Calculations on orthorhombic PdTiSi [Pnma] with HISS+SOC yield a computed band gap of 0.0 eV.

With HISS, we obtain for a sheet of monoclinic TiHf2S5Se [Cm] (3-layer) a computed band gap of 1.6 eV.

Calculations on the (11-20) surface of ZnWN2 [P63/mmc] (4.3 Å film) with r²SCAN yield a computed band gap of 0.4 eV.

With HSE06+D3(BJ), we obtain for a sheet of HfTaS2Se2 [Cm] (2 layers) a computed band gap of 0.0 eV.

With GGA-PBEsol, we obtain for tetragonal CrBaS2 [P4/nmm] a computed band gap of 0.0 eV.

Calculations on the (100) surface of Sr6InAl [I4/mmm] (14.3 Å film) with HSE yield a computed band gap of 0.0 eV.

Calculations on a rhombohedral Nb3ZrC3(11-20) slab [R3m] (4.7-Å-thick slab) with r2SCAN+SOC yield a computed band gap of 0.0 eV.

Calculations on monoclinic GaFe2Y2 [P2/m] with HSEsol yield a computed band gap of 0.0 eV.

With HSE, we obtain for a gamma-manganese selenide(10-10) slab (7.2-Å-thick slab) (remark: not the ground state) a computed band gap of 2.1 eV. As measured, MnSe (P63mc) has a band gap of 3.5 eV (nanostructure, optical gap).

Calculations on an orthorhombic Al4GaP4As(100) slab [Imm2] (3.9-Å-thick slab) with r2SCAN+D3(BJ) yield a computed band gap of 2.5 eV.

With optPBE-vdW, we obtain for a (11-20) film of IrCuS2 (~14 Å thick, indexed on the ordered crystal's axes, outermost Ir replaced by Rh) a computed band gap of 0.2 eV.

With r²SCAN, we obtain for B1 cesium chloride a computed band gap of 5.5 eV. In experiments on CsCl (CsCl type, Pm-3m), the band gap is 8.3 eV (mostly low-temperature values).

With HSE06+D3(BJ), we obtain for a sheet of orthorhombic NbSe5 [Cmcm] (2-layer) a computed band gap of 0.0 eV.

With SOGGA, we obtain for tetragonal BiAgNi6 [P4/mmm] a computed band gap of 0.0 eV.

With HSE, we obtain for trigonal SnAl5La3O14 [P321] a computed band gap of 5.9 eV.

Calculations on a (11-20) film of rubidium hexafluororuthenate(V) (~8 Å thick, outermost F replaced by Br) with HISS yield a computed band gap of 2.4 eV.